r2SCAN gives Ga6Cr2Hf3 in #59 an average formation energy E_f for a vacancy set of 1.07 eV. r2SCAN gives ThTl2Te3(001) in #12 an ionization potential (IP) of 4.4 eV. r2SCAN gives TbLiSe2 in #166 (remark: 4f moments left out) a magnetization M of 0.0 μB/atom. When ZrCaO3 (Pnma) is measured, the density is 4.621 g/cm³ (perovskite type, X-ray cell volume). r2SCAN+U predicts that orthorhombic perovskite ZrCaO3 has a volumetric mass density of 4.62 g/cm³. the study of doping limits (r2SCAN, against HSE06's band edges) gives Pd2La2O7 in #227 an n-type Fermi-level pinning position below the conduction band edge of -0.617 eV and a VBM-referenced Fermi energy at the hole-doping limit of 0.25 eV. RPBE gives the (010) surface of Ca3Zn3Ga2 in Cmcm a DFT-RPBE adsorption energy E_ads of N of -0.67 eV. r2SCAN predicts that Mn2ThSi2(116) in #139 has a surface energy σ of 1.6 J/m^2. r2SCAN predicts that Al11Ti5 in #119 has a magnetization M of 0.0 μB/atom. r2SCAN gives Ruddlesden–Popper Ti2Sr3O7 a volumetric mass density of 5.05 g/cm³, a signed distance to the hull of all other phases (positive above) of -2 meV atom⁻¹ and an E_coh of 6.28 eV atom⁻¹. In the lab, Pt3Ti (Pm-3m) shows a work function of 5.02 eV (single crystal, (111) face, ultraviolet photoelectron spectroscopy). r2SCAN predicts that L12 Pt3Ti(211) in #221 has a vacuum work function of 4.9 eV. a fit to the RPA's screening (on r2SCAN's bands) predicts that BaP3 in #12 has a reciprocal screening length of 1.24 Å⁻¹. r2SCAN+rVV10 gives HgRb6S4 in #186 a volume of 33 Å³/atom. r2SCAN+rVV10 gives the (01-11) surface of PtAgBi2 in P-3m1 a surface energy σ of 0.8 J/m^2. r2SCAN predicts that GaHgLa(0001) in #186 (remark: on the La side of (0001), next to La) has a r2SCAN activation energy for CH4 dissociation from the gas phase of 0.681 eV, a r2SCAN activation energy for dissociation of adsorbed CH4 of 0.81 eV, a DFT-r2SCAN transition-state energy for bond cleavage in CH4 of 0.68 eV and an E_ads(dissociated CH4, adjacent fragments, r2SCAN) of -0.50 eV. r2SCAN predicts that La3SbN2 in #164 has a volume of 23 Å³/atom. HSE06 gives AgGd2RbS4 in #63 a calculated band gap E_g of 2.2 eV. HSE06 gives TiUNa2O6 in #14 a calculated minimum direct energy gap of 3.85 eV. r2SCAN gives Co3Fe2Mn in #123 a magnetization M of 2.3 μB/atom. r2SCAN+rVV10 predicts that SnZrO4 in #65 has a volume of 12 Å³/atom. r2SCAN gives BaPdS2 in Cmcm a volume of 26 Å³/atom. Experimentally, Sr (Fm-3m) has a volume of 56.32 Å³/atom (diffraction). r2SCAN gives Sr in #221 (without spin polarization) a volume of 58 Å³/atom. the study of adsorption in the RPA (on RPBE's orbitals and structures) predicts that hcp Ag(0001) in #194 has a RPA energy of atop CO relative to its most stable non-atop site of -0.23 eV. r2SCAN predicts that HfSc4N5(001) in #139 has a H2 adsorption energy ΔE_ads in the molecular state from r2SCAN of -0.08 eV. r2SCAN gives AlZnAu(100) in #70 a surface energy σ of 1.1 J/m^2.